DFT results

formula & space group & system & functional & remark & result & lab value \\
\hline
PbSn$_{4}$ & I4/m, no. 87 & - & MS-PBEl & doubtful & density of states within about 0.4 eV of the Fermi level 0.453 states/eV per atom & - \\
LiSrBi & P4/nmm & - & PET-OMat-S (machine-learned potential) & without LO-TO splitting & highest zone-center phonon frequency 329 cm⁻¹ & - \\
CaPdAlSi2 & I-4m2 & +2.4% biaxial strain in the (100) plane & PBEsol & - & lowest optical phonon at the zone centre (negative if imaginary) 84.16 cm⁻¹ & - \\
AuRb$_{2}$I & R$\bar{3}$m, no. 166 & - & r2SCAN & doubtful & hole mass (harmonic mean over directions) 4.436 m_e & - \\
Al$_{2}$NiSc & Cmcm, no. 63 & - & N12 & - & density of states within about 0.2 eV of the Fermi level 0.448 states/eV per atom & - \\
CuNi & Pmma, no. 51 & on the lattice of PtCu & mBEEF & - & net magnetic moment 0.34 μB per atom & - \\
In$_{4}$AuCuSc$_{6}$ & I4/mmm, no. 139 & -3% biaxial strain in the (001) plane & r2SCAN & - & volume 20.6 Å³ per atom & - \\
PdSrCl$_{6}$ & R$\bar{3}$m, no. 166 & - & LDA & doubtful: it includes the strain energy of another functional's geometry & formation energy -1.35 eV per atom & - \\
TaBa$_{2}$NaO$_{5}$ & Immm, no. 71 & - & r2SCAN & - & formation energy -2.82 eV per atom & - \\
ZnBeS$_{2}$ & P$\bar{4}$m2, no. 115 & at 3 GPa & HSE06+D3(BJ) & - & computed smallest direct gap 4.109 eV & - \\
SnTaSi$_{2}$CGe$_{3}$ & Cm, no. 8 & - & PBEsol & - & bulk modulus 80 GPa & - \\
Hg$_{6}$SeTe$_{5}$ & P$\bar{4}$m2, no. 115 & - & B3PW91 & - & computed band gap 0.51 eV & - \\
InZnRh$_{2}$ & P4/mmm, no. 123 & - & PBEsol & - & volume 14.6 Å³ per atom & - \\
WPt2Ni & I4/mmm & - & PBEsol & - & resistivity times mean free path, ρλ (mean over directions) 11.42 10⁻¹⁶ Ω m²; resistivity times mean free path, ρλ (in the basal plane) 9.606 10⁻¹⁶ Ω m²; resistivity times mean free path, ρλ (along c) 18.38 10⁻¹⁶ Ω m²; Poisson's ratio (Hill average) 0.315; longitudinal speed of sound in a polycrystal 5.037 km/s; transverse speed of sound in a polycrystal 2.616 km/s & - \\
ScCu4Cd & F-43m & on the lattice of ScCu4In & PBEsol & - & lowest optical phonon at the zone centre (negative if imaginary) 110.8 cm⁻¹ & - \\
KHCl$_{2}$ & I4/mcm, no. 140 & - & PET-OMat-S+D3(BJ) (machine-learned potential) & - & volume 23.3 Å³ per atom & - \\
4H-GaSe & - & -1% uniaxial strain along [11-20] & evGW0@r2SCAN & - & computed band gap 1.94 eV & GaSe (P63mc): band gap = 3.5 eV (film, 1 layer, 77 K, scanning tunnelling spectroscopy) \\
wurtzite InN & P63mc & - & r2SCAN & - & lattice constant a 3.548 Å; lattice constant c 5.722 Å; density 6.861 g/cm³; mean distance to the nearest neighbour 2.161 Å; shortest distance from N to its first shell of neighbours 2.161 Å; longest distance from N to its first shell of neighbours 2.171 Å & a = 3.548 Å (hexagonal), density = 6.81 g/cm³ (298 K) \\
Sb$_{4}$Se$_{3}$ & R$\bar{3}$m, no. 166 & at 1 GPa & r2SCAN+D3(BJ) & without LO-TO splitting & highest zone-center phonon frequency 202 cm⁻¹ & - \\
Zn$_{3}$Cd$_{2}$HgTe$_{6}$ & P3m1, no. 156 & - & HISS+SOC & - & computed band gap 1.24 eV & - \\
VRh & Cmmm & +4.5% biaxial strain in the (100) plane & HSE06 & - & computed band gap 0.00 eV & - \\
Ti$_{2}$La$_{2}$O$_{7}$ & C2/m, no. 12 & - & PET-OMAD-S (machine-learned potential) & doubtful: it relaxed to a cell whose proportions differ from the given one's by over 8%; without LO-TO splitting & highest zone-center phonon frequency 819 cm⁻¹ & - \\
PbCa$_{4}$Te$_{5}$ & I4/mmm, no. 139 & - & HSE06 & - & computed band gap 1.73 eV & - \\
RbCrSe2 & I-4m2 & - & HSE06 & - & net magnetic moment 0.75 μB per atom & - \\
Ag$_{2}$Ge & P$\bar{1}$, no. 2 & - & r2SCAN & - & density of states within about 0.4 eV of the Fermi level 0.312 states/eV per atom; highest zone-centre vibration of the computed cell 142.0 cm⁻¹ & - \\
Pb$_{2}$Cu$_{2}$ScCa & P$\bar{3}$m1, no. 164 & +1.5% biaxial strain in the (0001) plane & PBEsol & - & volume 21.7 Å³ per atom & - \\
CdMgSSe & P3m1 & - & HSE06 & - & computed band gap 2.76 eV & - \\
BiGaSr$_{2}$O$_{6}$ & C2/m, no. 12 & - & r2SCAN & - & density 7.009 g/cm³; mean distance to the nearest neighbour 2.102 Å; lattice constant a 9.827 Å; lattice constant b 5.675 Å; lattice constant c 5.742 Å; β of the conventional cell 125.5 ° & - \\
Ca$_{2}$GeTe$_{3}$ & P$\bar{3}$m1, no. 164 & - & LDA & doubtful & hole mass (harmonic mean over directions) 0.986 m_e & - \\
Be$_{2}$Cd$_{3}$SeTe$_{4}$ & I$\bar{4}$m2, no. 119 & - & CAM-B3LYP & - & computed smallest direct gap 4.299 eV & - \\
4H-ZnS & - & +2% uniaxial strain along [11-20], other dimensions held & r2SCAN & - & lowest optical phonon at the zone centre (negative if imaginary) 57.10 cm⁻¹; mean electronic relative permittivity 5.409; long-wavelength refractive index (mean over directions) 2.326 & unstrained ZnS (phase not stated): electronic permittivity = 5.07 (300 K), refractive index = 2.356 (298 K) \\
ordered Hf$_{0.75}$Ti$_{0.25}$O$_{2}$ & C2/m, no. 12 & -2.4% biaxial strain in the (001) plane & AK13 & - & computed smallest direct gap 3.125 eV & - \\